Computed values

We ran HSE06 on InSc2YN4 (space group Cmmm, orthorhombic) and found that its computed widest gap near the Fermi level is 1.836 eV and its computed gap between filled and empty levels is 1.836 eV.
When a Sn_As center (site 2 of 2) in Ga6P3As2Sb (space group Cm, monoclinic) (1 in 6) is calculated with r²SCAN+D3(BJ), the computed widest gap near the Fermi level is 0.367 eV and the computed gap between filled and empty levels is 0.000 eV.
When SnGa5P2As2Sb2 (space group Cm, monoclinic) (middle pair) is calculated with HSE06, the computed widest gap near the Fermi level is 0.374 eV and the computed gap between filled and empty levels is 0.000 eV.
We ran vdW-DF-C09 on a neutral K vacancy in CsKS (space group P4/nmm) (24-atom cell) and found that its computed widest gap near the Fermi level is 2.345 eV and its computed gap between filled and empty levels is 0.000 eV.
We ran HSE06 on As substituting for S (5-fold site) in Y2S3 (space group Pnma) (8.33% As) and found that its computed widest gap near the Fermi level is 0.517 eV, its computed gap between filled and empty levels is 0.517 eV, its net spin moment of the cell is 1 μB and its largest spin moment on one atom is 0.481 μB. In the lab, undoped Y2S3 (monoclinic, P21/m) shows a band gap of 2.58 eV.
When Pb substituting for In (site 1 of 2) in monoclinic InVO4 (space group C2/m) (1 in 4) is calculated with HSE06, the computed widest gap near the Fermi level is 1.898 eV, the computed gap between filled and empty levels is 1.009 eV, the net spin moment of the cell is 1 μB and the largest spin moment on one atom is 0.214 μB.
When Sc substituting for Y (next to 6 N and 2 O) in YTaN2O (space group Pmc21) (1 in 8) is calculated with DD-RSH-CAM+SOC, the computed widest gap near the Fermi level is 2.740 eV and the computed gap between filled and empty levels is 2.740 eV. Experiment gives undoped YTaN2O (alloy, Pnma) a band gap of 2.1 eV (diffuse reflectance).
We ran HSE06 on ZnBeGe2As4 (space group I-4, tetragonal) and found that its computed widest gap near the Fermi level is 1.334 eV and its computed gap between filled and empty levels is 1.334 eV.
We ran mBEEF on a Vac_O⁰ center (6-fold site) in A-type promethium oxide (30-atom cell) (remark: 4f levels left out) and found that its computed widest gap near the Fermi level is 2.836 eV and its computed gap between filled and empty levels is 1.336 eV.
We ran TASK on Ga6PAs5 (space group P31m, trigonal) and found that its computed widest gap near the Fermi level is 1.687 eV and its computed gap between filled and empty levels is 1.687 eV.
When a Sr_Ca⁰ center in CaSrSi (space group P31m, trigonal) (27-atom cell) is calculated with B1WC (remark: doubtful), the computed widest gap near the Fermi level is 0.300 eV and the computed gap between filled and empty levels is 0.300 eV.
When a Sn_Ge center in ordered Ge0.125Si0.875 (space group P-4m2, tetragonal) (1 in 4) is calculated with PBE0 (remark: doubtful: the k-mesh, or the interpolation on it, may be too coarse), the computed widest gap near the Fermi level is 1.726 eV and the computed gap between filled and empty levels is 1.726 eV.
When ordered ZnS0.25Te0.75 (space group Cm, monoclinic) is calculated with mBJ, the computed widest gap near the Fermi level is 2.021 eV and the computed gap between filled and empty levels is 2.021 eV.
When a two-dimensional crystal of Ge2SnF8 is calculated with HSE06, the computed widest gap near the Fermi level is 5.017 eV and the computed gap between filled and empty levels is 5.017 eV.
We ran HSE12s on zinc-blende ZnS and found that its computed widest gap near the Fermi level is 3.560 eV and its computed gap between filled and empty levels is 3.560 eV. When it is measured, the band gap is 3.7 eV (zincblende, 300 K).
We ran HSE06 on a Sb_Mg center in MgRb3H5 (space group I4/mcm, tetragonal) (1 in 4) and found that its computed widest gap near the Fermi level is 1.425 eV, its computed gap between filled and empty levels is 1.425 eV, its net spin moment of the cell is 1 μB and its largest spin moment on one atom is 0.339 μB.
When a Fe_Mn center in HMnOCl (space group Cmc21, orthorhombic) (1 in 8) is calculated with r²SCAN, the computed widest gap near the Fermi level is 1.226 eV and the computed gap between filled and empty levels is 1.226 eV.
We ran HSE06 on a Cd_Te⁰ center (site 7 of 7) in ZnCd6Te7 (space group R3m, rhombohedral) (42-atom cell) and found that its computed widest gap near the Fermi level is 1.247 eV and its computed gap between filled and empty levels is 0.028 eV.
We ran HSE06 on a P_Al⁰ center (site 2 of 3) in Al6P5Sb (space group C2, monoclinic) (36-atom cell) and found that its computed widest gap near the Fermi level is 1.052 eV and its computed gap between filled and empty levels is 0.536 eV.
We ran SCAN+rVV10 on a Se_Cd⁰ center (site 4 of 5) in Cd5Mg2Se2Te5 (space group Cm, monoclinic) (42-atom cell) and found that its computed widest gap near the Fermi level is 0.834 eV and its computed gap between filled and empty levels is 0.834 eV.
When a Sc_Ag⁰ center (site 2 of 2) in Ag3PdSc3O8 (space group C2/m, monoclinic) (30-atom cell) is calculated with HSE06 (remark: doubtful), the computed widest gap near the Fermi level is 0.636 eV.
When a Hg_Zn center in ZnCaBaS3 (space group Cmcm, orthorhombic) (1 in 6) is calculated with AM05, the computed widest gap near the Fermi level is 2.134 eV and the computed gap between filled and empty levels is 2.134 eV.
When a Na_Si⁰ center in LiNaSiH6 (space group P312, trigonal) (72-atom cell) is calculated with HSE06, the computed widest gap near the Fermi level is 2.373 eV and the computed gap between filled and empty levels is 0.000 eV.
When a Ga_Cd center (site 5 of 6) in Cd6SSe2Te3 (space group Cm, monoclinic) (1 in 18) is calculated with HSE06, the computed widest gap near the Fermi level is 0.740 eV and the computed gap between filled and empty levels is 0.000 eV.